| crystal | space group | functional | B0 [GPa] | experiment |
|---|---|---|---|---|
| cubic barium iridium silicide (BaIrSi) | P2₁3 | DFT (r2SCAN) | 84 | - |
| LiNi16Ge15 | Pm | DFT (r2SCAN) | 141 | - |
| Ge5O(AsO4)6 | R-3 | r²SCAN+rVV10 | 64 | - |
| tetragonal Mg₁₂Sb₃AsN₄ | P4/mmm | r²SCAN+rVV10 | 90 | - |
| monoclinic RbSiF₅ | C2 | r²SCAN+rVV10 | 12 | - |
| hawleyite (cadmium sulphide) | - | DFT (r2SCAN) | 60 | CdS (P63mc): bulk modulus = 64.3 GPa |
| tetragonal potassium gold antimonide (KAu₆Sb₂) | P4/mmm | DFT (r2SCAN) | 43 | - |
| cubic KBa₇Bi₄Sc₄O₂₄ | P4̄3m | DFT (r2SCAN) | 135 | - |
| W2Ni15AlSb2 | R-3m | DFT (r2SCAN) | 215 | - |
| trigonal Ba-Rh-Pd compound Ba₂RhPd | P3̄m1 | DFT (r2SCAN) | 45 | - |
| rhombohedral indium hafnium sulfide (InHf₄S₈) | R3̄m | DFT (r2SCAN) | 26 | - |
| Cs12Ag5BiCuV5Te24 | P1 | r²SCAN+rVV10 | 15 | - |
| tetragonal barium tin antimonide (BaSnSb₂) | I4/mcm | r²SCAN+rVV10 | 36 | - |
| triclinic Gd₁₆Si₈O₃₉ | P1 | DFT (r2SCAN) | 129 | - |
| monoclinic KBaTi₄Si₈O₂₄ | C2/m | DFT (r2SCAN) | 84 | - |
| Ag2(AsF6)F | Fd-3m | r²SCAN+rVV10 | 48 | - |
| tetragonal La₃₂BTe₂₃ | I4̄ | r²SCAN+rVV10 | 61 | - |
| monoclinic Ni₂TiSi₂O₈ | P2₁/c | r²SCAN+U | 118 | - |
| triclinic Bi₂Cd₃OF₁₀ | P1 | r²SCAN+rVV10 | 70 | - |
| wolframite-type MgWO4 | P2/c | r²SCAN+U | 150 | bulk modulus = 144 GPa (single crystal, high-pressure single-crystal diffraction of Macavei and Schulz) |
| Ni3Te | P63/mmc | r²SCAN+rVV10 | 168 | - |
| orthorhombic barium zinc nickel oxide (Ba₂ZnNiO₅) | Amm2 | r²SCAN+U | 85 | - |
| tetragonal lithium zinc sulfide (Li₄Zn₃S₅) | P4̄m2 | DFT (r2SCAN) | 61 | - |
| tetragonal HfPSe | P4/nmm | DFT (r2SCAN) | 40 | - |